DFT results

compound & symmetry & case & method & remark & computed band gap [eV] & lab value \\
\hline
cadmium(II) sulfate & Cmcm & fixed CaSO4 cell & HSE06@PBE & - & 4.9 & - \\
ordered In1.5Al0.5O3 & R3 & - & GGA-PBE & - & 2.0 & - \\
Ge3Br2I4 & P-3m1 & -2% biaxial strain parallel to (0001) & HSE06@PBE & - & 1.8 & - \\
silver monochloride & P63/mmc & - & HSE06@PBE & - & 2.8 & AgCl (rock-salt, Fm-3m): band gap = 3.2 eV (300 K, indirect) \\
ordered Sb2Se0.5S2.5 & P21/m & - & PBE0@PBE & - & 2.2 & - \\
ordered In0.25Al0.75N & P3m1 & - & r2SCAN+D3(BJ)-ATM & - & 1.9 & - \\
ordered W0.75Mo0.25SeTe & Pmm2 & - & PBE0@PBE & - & 1.7 & - \\
Mg3SSeTe & P3m1 & at p = 2 GPa & MS2 & - & 2.1 & - \\
YSc4InN6 & Cm & shear strain of +1.2% between the [010] and [001] directions & HSE & - & 1.7 & - \\
PbSnSTe & P21/m & - & HSE & doubtful: the step to a band edge, which was taken from another method's bands, may not hold here & 0.3 & - \\
SrRu2As2 & I4/mmm & - & WC & - & 0.0 & band gap = 0 eV (a metal, no gap) \\
beta-lithium beryllium silicate & - & under uniaxial strain of +0.75% in the [010] direction & HSE06@PBE & - & 7.9 & - \\
SrSc2TiO6 & Imm2 & fixed BaSc2TiO6 cell & GGA-PBEsol & - & 2.9 & - \\
InGa2Al3N6 & Cm & at 4 GPa & HSE06@PBE & - & 3.3 & - \\
LiBr & F-43m & - & PBE0 & - & 7.0 & LiBr (rock salt, Fm-3m): band gap = 7.6 eV (mostly low-temperature values) \\
LaLuAl2O6 & Imm2 & - & rSCAN & - & 5.1 & - \\